Calculated properties

Compound	Symmetry	Case	Theory	Remark	Volume [Å³ per atom]	observed
monoclinic ordered Sn0.5Si0.5O2	P21	[001] axis strained uniaxially by -0.75%	MACE-MPA-0 (machine-learned potential)	-	18.7	-
monoclinic Hf2SiN4	Cc	-	PBE	-	11.9	-
rhombohedral ordered GaP0.5Sb0.5	R3m	-	PBE	-	25.3	-
rhombohedral GST124 (GeSb2Te4)	R-3m	biaxially strained by +1% in the (0001) plane	MACE-MPA-0 (machine-learned potential)	-	30.6	-
orthorhombic ordered Sn0.5Ge0.5O2	Imm2	-	MACE-MPA-0 (machine-learned potential)	-	11.1	-
hexagonal ordered Sn0.5Si0.5C	P63mc	[0001] axis strained uniaxially by -0.5%	PET-OMat-S (machine-learned potential)	-	13.3	-
Cd4SSeTe2	Pm	-	PET-OMAD-S (machine-learned potential)	-	30.1	-
trigonal ordered Sn0.5Si0.5S2	P-3m1	-	MACE-MPA-0 (machine-learned potential)	-	49.6	-
NbWO4	I-4m2	-	rev-vdW-DF2	-	11.3	-
trigonal Ni2PCl	P3m1	-	PBEsol	-	14.7	-
orthorhombic Ti2TaZrSi4	Pmm2	pressure: 6 GPa	PBEsol	-	14.8	-
α-aluminium oxide	R-3c	-	LDA	-	8.3	volume 8.48 Å³/atom (diffraction)
Co4HfZrSi4	C2/m	-1% uniaxial strain along [100]	PBEsol	-	13.1	-
monoclinic SnAgNaBaSe4	C2	pressure: 4 GPa	PBE	-	26.8	-
tetragonal VCsO2	P4/mmm	-	MACE-MPA-0 (machine-learned potential)	not the ground state	18.8	-
trigonal ScYLa2O6	P3m1	-	PBE	-	14.7	-